First-principles data

1. Pt2S8SnTi (C2/m, #12): PET-OMat-S (machine-learned potential) volume per atom 21.5 Å³ per atom
2. In2La6N (Fm-3m, #225): HSE06 (remark: doubtful: it includes the strain energy of another functional's geometry) E_f -0.65 eV per atom
3. ordered Mo0.25W0.75S2 (Imm2, #44): GFN1-xTB (tight binding) m_h* (harmonic average over directions) 1.000 mₑ
4. BaSb2Zn (P4/nmm, #129), +2.4% biaxial strain parallel to (001): MS-B86bl (remark: doubtful) electronic DOS in a window of about ±0.2 eV centered on the Fermi energy 0.160 states/eV per atom
5. high-pressure clinoenstatite (magnesium metasilicate) (C2/c, #15), +1% biaxial strain parallel to (100): HSE06 calculated bandgap 6.48 eV [observed: unstrained MgSiO3 (enstatite, Pbca): band gap = 8.8 eV (300 K, normal-incidence specular reflectance)]
6. CeNi (Cmcm, #63), [010] axis strained uniaxially by +0.5%: HSE06 calculated bandgap 0.00 eV [observed: unstrained CeNi (Cmcm): band gap = 0 eV (a metal, no gap)]
7. Ca2MoO5 (C2): mTASK calculated bandgap 4.04 eV
8. ZnMn2TiO6 (R3), -1.5% biaxial strain in the (0001) plane: HSE06 m_h* (harmonic average over directions) 3.240 mₑ, maximum atom-resolved spin moment 4.297 μ_B, energy relative to the unstrained structure 5.901 meV/atom, average in-plane normal stress (+ tensile, − compressive) -6.176 GPa
9. KLaI4 (P4/mmm): LDA+SOC E_f -1.79 eV per atom
10. CrRu3 (Pm-3m, #221): HSE06 electronic DOS in a window of about ±0.2 eV centered on the Fermi energy 0.668 states/eV per atom
11. C6Al2Cl10N2S4 (P-1), at 3 GPa: r2SCAN+rVV10 volume per atom 18.7 Å³ per atom [observed: C6Al2Cl10N2S4 (P-1) at ambient pressure: volume = 22.63 Å³/atom (293 K, diffraction)]
12. Cr4Fe (I4/m, #87): r2SCAN-L electronic DOS in a window of about ±0.2 eV centered on the Fermi energy 0.969 states/eV per atom, spin polarization near the Fermi level 31.06 %, maximum atom-resolved spin moment 1.888 μ_B
13. NbPt7 (Fm-3m, #225): TM volume per atom 15.3 Å³ per atom
14. ordered InP0.5Sb0.5 (P-4m2, #115), under 4.5 GPa: vdW-DF3-opt2 electronic DOS in a window of about ±0.2 eV centered on the Fermi energy 0.386 states/eV per atom, average Fermi velocity 9.912 10⁵ m/s
15. MgO7Si2Ti (C2, #5): rigid-ion Morse (force field) (remark: without LO-TO splitting) highest optical phonon frequency at Γ 977 cm⁻¹
16. molybdenum(III) oxide (R-3c, #167), [11-20] axis strained uniaxially by +2%: r2SCAN volume per atom 10.6 Å³ per atom
17. AlHfS2 (R-3m, #166): PBEsol elastic constant C33 174.6 GPa, elastic constant C44 23.57 GPa, Voigt-Reuss-Hill Poisson ratio ν_VRH 0.190, longitudinal acoustic velocity (polycrystalline average) 4.181 km/s, aggregate shear-wave velocity V_S 2.586 km/s, Debye temperature (elastic) 313.8 K
18. NiY2Zn (P2_1/m, #11): HSE06 electronic DOS in a window of about ±0.2 eV centered on the Fermi energy 0.658 states/eV per atom
19. Cs2La2Se3Te (P3m1, #156), (11-20) biaxial strain, ε_∥ = +3%, ε_⊥ = 0: PBEsol m_h* (harmonic average over directions) 0.699 mₑ, energy relative to the unstrained structure 13.99 meV/atom, average in-plane normal stress (+ tensile, − compressive) 1.951 GPa
20. FeCo2Ni (I-4m2), +0.8% biaxial strain in the (001) plane: PBEsol electronic DOS in a window of about ±0.2 eV centered on the Fermi energy 0.830 states/eV per atom, average Fermi velocity 3.256 10⁵ m/s, spin polarization near the Fermi level -55.95 %, maximum atom-resolved spin moment 2.560 μ_B, magnetocrystalline anisotropy per atom (positive favours an easy axis over an easy plane) 0.024 meV/atom, uniaxial magnetocrystalline anisotropy constant K_u (positive for easy axis) 0.358 MJ/m³
21. C10H9BrClNO2 (P2_1, #4), under 2 GPa: r2SCAN+D3(BJ) electron band mass 3.10 mₑ
22. As4BIn4N (R3m, #160): PET-OMat-S (machine-learned potential) polycrystalline shear modulus in the Voigt-Reuss-Hill approximation 25.81 GPa, E_Hill 67.91 GPa, elastic constant C11 87.16 GPa, elastic constant C12 42.65 GPa, elastic constant C13 41.04 GPa, elastic constant C33 138.0 GPa
23. RhSn2 (Cmce, #64), [100] axis strained uniaxially by +2%: HSE12 (remark: doubtful: the average over energy may be far from the value at the Fermi level itself, and can even change the other way) electronic DOS in a window of about ±0.4 eV centered on the Fermi energy 0.263 states/eV per atom
24. As3Fe2P5Si8 (P1, #1), 42% unlike-species pairs, P1 ordering: PBEsol volume per atom 16.3 Å³ per atom
25. dibarium nitride (R-3m, #166): HSE06+D3(BJ) E_f -0.55 eV per atom
26. Mg2MoO6Sc (C2/m, #12): PBEsol E_f -2.64 eV per atom
27. Hg2MgTe4Zn (R3m, #160): HSE06 calculated bandgap 0.93 eV
28. Cu2MgNb (Fm-3m, #225): HSE06 volume per atom 14.9 Å³ per atom
29. Ir2SSeSn2 (Pc, #7), (010) biaxial strain, ε_∥ = +2.4%, ε_⊥ = 0: PBEsol electron band mass 2.09 mₑ
30. C12H12Cl4AgN2 (P-1, #2): rVV10 (remark: doubtful: a missing or small moment may come from starting with too little spin, or none) electronic DOS in a window of about ±0.4 eV centered on the Fermi energy 0.080 states/eV per atom
31. Co9Cu5 (Amm2, #38): SevenNet-0 (machine-learned potential) lowest ω_opt(Γ) (< 0 if imaginary) 80.56 cm⁻¹
32. ordered Mg0.5Zn0.5O (C2/m, #12): r2SCAN m_h* (harmonic average over directions) 1.067 mₑ